First-principles data

DD-RSH-CAM run on orthorhombic C₄H₁₀N₂O₄ (space group P2₁2₁2₁), -1% biaxial strain parallel to (001) finished: calculated lowest direct band-gap energy E_dir = 9.765 eV [experimental value: unstrained C4H10N2O4 (P212121): optical gap = 5.1 eV (single crystal, UV-vis absorbance and diffuse reflectance edge)]
HSE run on monoclinic BaTa₂Se₂S₄ (space group Cm), P = 0.5 GPa finished: calculated lowest direct band-gap energy E_dir = 1.840 eV, hole eff. mass (directional harmonic avg.) = 0.515 m_0
r²SCAN0 run on C10H14O4Pt (space group P-1) finished: calculated lowest direct band-gap energy E_dir = 4.589 eV
GGA-PBEsol run on tetragonal CaInGaTe₄ (space group I4̄) finished: calculated lowest direct band-gap energy E_dir = 0.764 eV
GLLB-SC run on α-cristobalite GeO₂ (space group P4₁2₁2) finished: calculated lowest direct band-gap energy E_dir = 6.614 eV [experimental value: GeO2 (rutile, P42/mnm): band gap = 4.68 eV (10 K, optical absorption)]
GGA-PBEsol run on rhombohedral LaYScAlO₆ (space group R3), +1.6% biaxial strain parallel to (0001) finished: calculated lowest direct band-gap energy E_dir = 4.175 eV
B3PW91 run on triclinic C₁₂H₁₂N₂Se₂ (space group P1̄), P = 3 GPa finished: calculated lowest direct band-gap energy E_dir = 3.255 eV
GW (G0W0@r²SCAN) run on trigonal HfSnPtS₆ (space group P3m1) finished: calculated lowest direct band-gap energy E_dir = 2.393 eV
HSE run on cubic BeTe (space group F4̄3m), sheared by +2.25% between the [110] and [001] axes finished: calculated lowest direct band-gap energy E_dir = 4.222 eV, E(ε) − E(0) = 1.885 meV per atom, σ_shear = 1.204 GPa [experimental value: unstrained BeTe (zinc blende, F-43m): smallest direct gap = 4.1 eV (300 K, optical reflection)]
DFT-LDA run on Rb2CdSnTe4 (space group I-42m) finished: calculated lowest direct band-gap energy E_dir = 0.884 eV
GFN1-xTB (tight binding) run on trigonal WSSe (space group P3m1), +0.75% biaxial strain parallel to (0001) (remark: doubtful: it relaxed to a cell whose proportions differ from the given one's by over 8%) finished: calculated lowest direct band-gap energy E_dir = 0.888 eV [experimental value: WSSe (alloy, P63/mmc): optical gap = 1.77 eV (1 layer, micro-photoluminescence peak)]
GLLB-SC run on rhombohedral Rh₄Sb₄SeS₃ (space group R3) finished: calculated lowest direct band-gap energy E_dir = 1.504 eV
LDA (VWN) run on trigonal LiRhSe₂ (space group P3̄m1) finished: calculated lowest direct band-gap energy E_dir = 0.573 eV
AM05 run on tetragonal Na₂InScSe₄ (space group I4̄) (remark: doubtful: it relaxed to a cell whose proportions differ from the given one's by over 8%) finished: calculated lowest direct band-gap energy E_dir = 2.304 eV
r²SCAN+D3(BJ) run on W2S3Se (space group R3m), -3.6% biaxial strain in the (0001) plane, other dimensions held finished: calculated lowest direct band-gap energy E_dir = 2.161 eV
DFT-LDA run on GeH3Cl (space group Cmc21), +2% biaxial strain in the (001) plane finished: calculated lowest direct band-gap energy E_dir = 4.548 eV